{"compound": "Pb2TiSnO6", "space_group": "P4mm", "method": "DFT-HSE06", "calculated lowest direct bandgap [eV]": 3.326}
{"compound": "cubic Sb₄Sn₃", "space_group": "I-43d", "system": "at 20 GPa", "method": "DFT-PBEsol", "cell volume per atom [A^3/atom]": 22.1}
{"compound": "orthorhombic ordered Sn₀.₂₅Ge₀.₇₅O₂", "space_group": "Cmmm", "system": "uniaxially strained by +2.4% along [010], zero transverse strain", "method": "DFT-PBEsol", "electron effective mass m* [m₀]": 0.19}
{"compound": "PtNiSi2", "space_group": "Pmn21", "method": "DFT-PBE", "unit-cell parameter a [angstrom]": 3.519, "cell length b [angstrom]": 5.403, "c-axis lattice parameter [angstrom]": 5.840, "D_calc [g/cm3]": 9.269, "nearest-neighbor distance averaged over all atoms [angstrom]": 2.367, "minimum first-shell distance around Ni [angstrom]": 2.372}
{"compound": "HfS₂ (hafnium(IV) sulfide)", "system": "2D slab", "method": "DFT (LDA)", "ionisation energy [eV]": 6.40}
{"compound": "monoclinic Co₃P₄Rh₃Sc", "space_group": "Pm", "system": "uniaxially strained by -3.6% along [010], zero transverse strain", "method": "DFT-PBEsol", "nearest-neighbor distance averaged over all atoms [angstrom]": 2.262, "minimum first-shell distance around Co [angstrom]": 2.161, "longest center-to-vertex distance in the Co coordination polyhedron [angstrom]": 2.778}
{"compound": "HfGe2SiO8", "space_group": "Pm", "system": "+1.6% biaxial strain in the (001) plane", "method": "SevenNet-0 (machine-learned potential)", "strain-induced change in total energy [meV atom⁻¹]": 5.437, "mean in-plane stress (negative in compression) [GPa]": 5.436}
{"compound": "tetragonal ordered Ge₀.₂₅Si₀.₇₅O₂", "space_group": "P-4", "method": "DFT-PBEsol", "unit-cell parameter a [angstrom]": 4.970, "c-axis lattice parameter [angstrom]": 7.433, "D_calc [g/cm3]": 2.576, "nearest-neighbor distance averaged over all atoms [angstrom]": 1.635, "minimum first-shell distance around Ge [angstrom]": 1.736, "longest center-to-vertex distance in the Ge coordination polyhedron [angstrom]": 1.736}
{"compound": "tetragonal CuO₂Sn", "space_group": "P4mm", "method": "DFT (LDA)", "cell volume per atom [A^3/atom]": 14.8}
{"compound": "rhombohedral CrNi₃", "space_group": "R-3m", "method": "DFT-r2SCAN", "total magnetic moment per atom [Bohr magnetons per atom]": 0.43}
{"compound": "monoclinic Cd₃S₃SeZn", "space_group": "Pm", "method": "DFT-PBEsol", "cell volume per atom [A^3/atom]": 24.2}
{"compound": "Ta3CN2", "space_group": "Amm2", "system": "+2.25% uniaxial strain along [010], other dimensions held", "method": "rev-vdW-DF2", "calculated bandgap [eV]": 0.00}
{"compound": "Sn3As2", "space_group": "Pn-3m", "method": "DFT-PBEsol", "cell volume per atom [A^3/atom]": 29.9}
{"compound": "CuZnSn4O10", "space_group": "Amm2", "method": "DFT-r2SCAN", "calculated bandgap [eV]": 1.02}
{"compound": "Zr3N2O3", "space_group": "Cmc21", "method": "DFT-PBE", "cell volume per atom [A^3/atom]": 14.6}
{"compound": "tetragonal BaCdSb₂", "space_group": "I4/mmm", "system": "-1.5% biaxial strain parallel to (001)", "method": "DFT-PBEsol", "strain-induced change in total energy [meV atom⁻¹]": 4.210, "mean in-plane stress (negative in compression) [GPa]": -1.475}
{"compound": "orthorhombic CuMgP", "space_group": "Pnma", "system": "(100) in-plane biaxial strain of +2%, no out-of-plane cell relaxation", "method": "DFT-PBEsol", "strain-induced change in total energy [meV atom⁻¹]": 8.452, "mean in-plane stress (negative in compression) [GPa]": 4.638}
{"compound": "trigonal strontium digermanide", "method": "WC", "cell volume per atom [A^3/atom]": 25.2, "experimental value": "volume = 25.11 Å³/atom (diffraction)"}
{"compound": "tetragonal LaScSn", "space_group": "I4/mmm", "method": "PET-OMAD-S (machine-learned potential)", "heat of formation [eV/atom]": -0.65}
{"compound": "orthorhombic AgAuLi₂O₄Pd₂", "space_group": "Pmm2", "system": "+2% biaxial strain parallel to (100)", "method": "DFT-PBE", "longest center-to-vertex distance in the Ag coordination polyhedron [angstrom]": 2.289, "out-of-plane strain ε⊥ for the (100) orientation [%]": -1.109}
{"compound": "trigonal ordered CdS₀.₅Se₀.₅", "space_group": "P3m1", "method": "DFT (LDA)", "calculated bandgap [eV]": 0.40}
{"compound": "monoclinic NbSi₄Zr", "space_group": "C2/m", "method": "DFT-PBEsol", "D(E) averaged from about 0.4 eV below to about 0.4 eV above EF [states/eV per atom]": 0.393}
{"compound": "monoclinic CsF₅MnNi", "space_group": "C2/c", "method": "DFT-r2SCAN", "maximum local spin moment [μ_B]": 4.590}
{"compound": "B2 RuAl", "space_group": "Pm-3m", "system": "on the lattice of RuGa", "method": "revPBE", "remark": "without LO-TO splitting", "ω_max(Γ) [cm-1]": 275}